| Formula | Symmetry | Case | Method | Remark | Result | observed |
|---|---|---|---|---|---|---|
| Na₄Li₂PSb | Amm2 | - | PET-OMat-S (machine-learned potential) | - | bulk modulus 21 GPa | - |
| Ti2MoCu | P4/mmm | on the lattice of Ti2MoAl | DFT-r2SCAN | - | resistivity times mean free path, ρλ (in the basal plane) 8.972 10⁻¹⁶ Ω m²; resistivity times mean free path, ρλ (along c) 9.989 10⁻¹⁶ Ω m² | - |
| Lu₂PtAl₃ | R3̄m | in the unit cell of La₂PtAl₃ | DFT-r2SCAN | - | resistivity at 300 K 39 μΩ cm | - |
| Lu₃Zr₂N₄ | P3̄m1 | - | OFR2 | - | volume 14 Å³/atom | - |
| Ti₂CAs | P6₃/mmc | - | RPA@r2SCAN | - | formation energy -0.9 eV/atom | - |
| Cu₂GaAlO₄ | P6̄m2 | - | r2SCAN+D4 | - | static dielectric constant 9 | - |
| Cu₂GaBTe₄ | I4̄ | - | B3PW91 | - | calculated band gap 2.0 eV | - |
| Ta8AlGaGe2 | P422 | +1.2% biaxial strain in the (001) plane | AM05 | - | density of states within about 0.4 eV of the Fermi level 0.614 states/eV per atom | - |
| MgHg₃S₂Te₂ | R3m | - | vdW-DF2 | - | calculated band gap 0.0 eV | - |
| Mn₇S₃Te₄ | Imm2 | - | MACE-MPA-0 (machine-learned potential) | not the ground state | formation energy -0.3 eV/atom | - |
| LiTaRuGe | F-43m | - | DD-r2SCANH | - | calculated smallest direct gap 2.057 eV | - |
| GaAl₃B₂P₆ | P3m1 | in the unit cell of GaAl₃B₂As₆ | r2SCAN0 | - | calculated smallest direct gap 2.296 eV | - |
| ZrNbSn | I4/mmm | +3% biaxial strain in the (110) plane | MACE-MPA-0 (machine-learned potential) | - | volume 22 Å³/atom | - |
| Ti2PdAg | Fm-3m | - | DFT-r2SCAN | - | density 7.734 g/cm³; mean distance to the nearest neighbour 2.786 Å; lattice constant a 6.433 Å; mean distance from the Ti site to its 8 nearest neighbours 2.786 Å | - |
| Pd₂Cu₂Zn | I4/mmm | - | optB88-vdW | - | calculated band gap 0.0 eV | - |
| RbAgCl₂ | P4/nmm | - | PET-OMat-S (machine-learned potential) | without LO-TO splitting | highest zone-center phonon 218 cm-1 | - |
| FrLuSe₂ | R3̄m | - | DFT-r2SCAN | - | hole mass (harmonic mean over directions) 0.438 m_e | - |
| rubidium dichloroiodide | P6₃/mmc | - | DFT-r2SCAN | - | formation energy -1.3 eV/atom | RbICl2 (Pnma): formation enthalpy = -491.3 kJ/mol (powder, reaction calorimetry with aqueous silver nitrate) |
| MnNi₄ | I4/m | - | DFT-HSE06 | doubtful: it relaxed to a cell whose proportions differ from the given one's by over 8% | volume 12 Å³/atom | - |
| Al₂Si₂AsP | Cm | - | rev-vdW-DF2 | doubtful | electron effective mass 0.36 m_e | - |
| ZrIrCu | Cmcm | pressure: 20 GPa | DFT-HSE06 | - | lowest optical phonon at the zone centre (negative if imaginary) 93.18 cm⁻¹ | - |
| antiperovskite Cr₃PtN | - | - | rVV10 | not the ground state; doubtful | volume 12 Å³/atom | - |
| CuSnBi | F-43m | - | GAM | - | shear modulus (Hill average) 13.80 GPa; Young's modulus (Hill average) 37.64 GPa; elastic constant C11 78.09 GPa; elastic constant C12 30.02 GPa; elastic constant C44 9.35 GPa; Poisson's ratio (Hill average) 0.364 | - |
| TiRuCN | R3̄m | - | DFT-PBEsol | - | lowest optical phonon at the zone centre (negative if imaginary) -307.0 cm⁻¹ | - |